DFT results

Within r2SCAN meta-GGA, PbMgO3 [R-3] is found to have a bulk modulus of 138 GPa. KPtBi2(10-17) [R3m] was studied in r2SCAN meta-GGA (remark: perhaps lowered by a distortion), where its surface energy equals 0.43 J/m². In experiments on Ti2Ni (Fd-3m), the formation enthalpy is -75.9 kJ/mol (solution calorimetry in liquid Al). Ti2Ni [Fd-3m] was studied in r2SCAN meta-GGA, where its energy of formation equals -0.28 eV per atom. Within HSE06 with spin-orbit coupling, Ge2Te3 [P-31m] is found to have a narrowing of HSE06's band gap by spin-orbit coupling of 0.00 eV and a band gap by HSE06 without spin-orbit coupling of 0.00 eV.